DFT results

When trigonal Zn2CdS3 in P3m1 (-3% uniaxial strain along [11-20]) is calculated with CHGNet 0.3.0 (machine-learned potential), the V/N is 21.9 Å³ per atom.
When hexagonal ReWS4 in P-6m2 is calculated with rev-vdW-DF2, the V/N is 17.8 Å³ per atom.
We ran PBEsol on TaNb2AsO10 in Pm (at 4 GPa) and found that its V/N is 13.0 Å³ per atom.
When IrO2 (P42/mnm) is measured, the volume is 10.68 Å³/atom (diffraction). We ran r2SCAN on anatase iridium dioxide and found that its V/N is 12.1 Å³ per atom.
We ran PBE on half-Heusler yttrium palladium bismuthide and found that its V/N is 25.4 Å³ per atom.
We ran WC on orthorhombic Mo2W2TiHf in Imm2 (+1% biaxial strain in the (001) plane) and found that its V/N is 17.5 Å³ per atom.
As measured, Pt (Fm-3m) at ambient pressure has a volume of 15.08 Å³/atom (diffraction). We ran r2SCAN on cubic Pt (platinum) in Fm-3m (at 5 GPa) and found that its V/N is 15.1 Å³ per atom.
As measured, CdS (F-43m) has a volume of 24.81 Å³/atom (diffraction). When hexagonal CdS (cadmium(II) sulfide) in P6_3mc is calculated with PET-OMat-S (machine-learned potential), the V/N is 26.2 Å³ per atom.
When orthorhombic ordered Ge0.125Si0.875 in Pmm2 is calculated with Tersoff (force field), the V/N is 20.3 Å³ per atom.
We ran PBEsol on monoclinic In3Sc2YN6 in C2/m and found that its V/N is 12.3 Å³ per atom.
We ran PBEsol on monoclinic IrCoSi2 in P2_1 and found that its V/N is 12.0 Å³ per atom.
We ran GFN1-xTB (tight binding) on hexagonal MoTiS4 in P-6m2 (+1.5% uniaxial strain along [1-100]) (remark: doubtful: it relaxed to a cell whose proportions differ from the given one's by over 8%) and found that its V/N is 17.7 Å³ per atom.
As measured, unstrained Ta2O5 (Pmmm) has a volume of 12.73 Å³/atom (diffraction). When orthorhombic Ta2O5 (tantalum(V) oxide) in Cmmm (+1.5% biaxial strain in the (001) plane) is calculated with PET-MAD-S 1.6 (machine-learned potential), the V/N is 14.2 Å³ per atom.
As measured, unstrained K2TeO3 (P-3) has a volume of 20.11 Å³/atom (diffraction). When K2TeO3 in P-3 (-3% biaxial strain in the (0001) plane) is calculated with PBEsol, the V/N is 19.1 Å³ per atom.
We ran PBEsol on tetragonal CoMnHf2 in I4mm and found that its V/N is 14.9 Å³ per atom.
Experimentally, TiBa2Si2O8 (P4bm) has a volume of 14.54 Å³/atom (diffraction). We ran LDA on fresnoite (TiBa2Si2O8) and found that its V/N is 14.2 Å³ per atom.
We ran PBE on orthorhombic BaSrTi2O6 (BST50) in Amm2 (-1.5% biaxial strain in the (001) plane) and found that its V/N is 13.2 Å³ per atom.
We ran PBEsol on PtTa4C4Sn in P3m1 and found that its V/N is 15.6 Å³ per atom.
When monoclinic Ni2CoIrSi4 in Pm (+1.2% biaxial strain in the (001) plane) is calculated with PET-MAD-S 1.6 (machine-learned potential), the V/N is 12.6 Å³ per atom.
We ran r2SCAN on orthorhombic HgCd4Se2Te3 in Imm2 and found that its V/N is 32.7 Å³ per atom.
As measured, SnTe (Fm-3m) has a volume of 31.11 Å³/atom (diffraction). We ran AM05 on rock-salt SnTe in Fm-3m and found that its V/N is 31.2 Å³ per atom.
We ran GFN1-xTB (tight binding) on rhombohedral ordered CoGe0.25Si0.75 in R3 (+1% uniaxial strain along [0001]) and found that its V/N is 11.6 Å³ per atom.
In the lab, unstrained GeO2 (P42/mnm) shows a volume of 9.26 Å³/atom (diffraction). When tetragonal germanium oxide (+1.5% uniaxial strain along [001]) is calculated with rigid-ion Morse (force field), the V/N is 9.5 Å³ per atom.
When hexagonal RuMo in P-6m2 (at 5 GPa) is calculated with rev-vdW-DF2, the V/N is 14.5 Å³ per atom.